Calculations on Cs2SO3 in P-3m1 with DFT-HSE06 yield a calculated smallest valence-to-conduction band gap at the same k-point of 5.785 eV.
With DFT-HSE06, we obtain for TlSbF6 in R-3m (started as R-3m) a calculated smallest valence-to-conduction band gap at the same k-point of 6.153 eV, a polycrystalline shear modulus in the Voigt-Reuss-Hill approximation of 5.36 GPa, a modulus of elasticity (Hill average) of 14.36 GPa, an elastic constant C11 of 26.41 GPa, an elastic constant C12 of 14.81 GPa and an elastic constant C13 of 8.41 GPa.
With DFT-r2SCAN, we obtain for the lead tin sulfide PbSn4S5 in I4 a calculated smallest valence-to-conduction band gap at the same k-point of 0.464 eV.
With evGW@r²SCAN, we obtain for In3GaAl2P6 in C222 a calculated smallest valence-to-conduction band gap at the same k-point of 2.438 eV.
Experimentally, unstrained SrTiO3 (cubic perovskite, Pm-3m) has a smallest direct gap of 3.77 eV (single crystal, 300 K, spectroscopic ellipsometry). Calculations on cubic SrTiO3 in Pm-3m (+2.4% biaxial strain in the (111) plane) with DFT-HSE06 yield a calculated smallest valence-to-conduction band gap at the same k-point of 3.418 eV.
Calculations on rubidium oxide in Pnma with DD-r²SCANH yield a calculated smallest valence-to-conduction band gap at the same k-point of 4.478 eV.
Calculations on C12H6N2O2S2 in P21/c (at 2 GPa) with HSE06+D3(BJ) yield a calculated smallest valence-to-conduction band gap at the same k-point of 1.498 eV.
Calculations on ZrSn2S4Se2 in C2/m with MS0 yield a calculated smallest valence-to-conduction band gap at the same k-point of 1.019 eV.
Calculations on Sr2HgAsSb in Cmc2_1 with GW (G₀W₀@r²SCAN) yield a calculated smallest valence-to-conduction band gap at the same k-point of 0.435 eV.
Calculations on half-Heusler ScNiSb with DFT-PBEsol yield a calculated smallest valence-to-conduction band gap at the same k-point of 1.313 eV.
With HISS+SOC, we obtain for C5H5FIN in P2_1/m a calculated smallest valence-to-conduction band gap at the same k-point of 3.198 eV.
Calculations on Cd2Hg3S5 in R3m (+2.4% uniaxial strain along [1-100]) with DFT-PBEsol (remark: doubtful: the gap is so narrow that the bands may be crossed or inverted) yield a calculated smallest valence-to-conduction band gap at the same k-point of 0.071 eV.
Measurements on NaSbS2 (alloy, Fm-3m) find a smallest direct gap of 2.0 eV (film, optical absorption). With HSE06@PBE, we obtain for sodium antimony disulfide in C2/m (+1.5% isotropic strain within the (001) plane) a calculated smallest valence-to-conduction band gap at the same k-point of 0.808 eV.
Calculations on Lu2CCl2 in R-3m with HSE06+D3 yield a calculated smallest valence-to-conduction band gap at the same k-point of 1.912 eV and a harmonic mean of the directional hole effective masses of 0.947 m_0.
As measured, AlSb (phase not stated) has a smallest direct gap of 2.3 eV (0 K, at zone centre). With WC, we obtain for wurtzite AlSb in P63mc a calculated smallest valence-to-conduction band gap at the same k-point of 1.018 eV.
Calculations on the lutetium indium copper telluride LuInCu2Te4 in P2/m with mBJ yield a calculated smallest valence-to-conduction band gap at the same k-point of 0.455 eV.